CaC₂-I, ε_[110] = -1.5%, uniaxial
functional: PBEsol
volume: 15.2 Å³/atom
observed: unstrained CaC2 (P-1): volume = 16.32 Å³/atom (diffraction)

rhombohedral MgGeN₂ (R3m), under biaxial strain of -1.2% in the (0001) plane
functional: PBE
volume: 12.2 Å³/atom

Si, at a pressure of 8 GPa
functional: PET-OMAD-S (machine-learned potential)
volume: 18.6 Å³/atom
observed: Si (Fd-3m) at ambient pressure: volume = 20.02 Å³/atom (diffraction)

CsCl-type MgPd, under biaxial strain of +2% in the (001) plane
functional: MS2
volume: 15.6 Å³/atom
observed: unstrained MgPd (Pm-3m): volume = 15.78 Å³/atom (diffraction)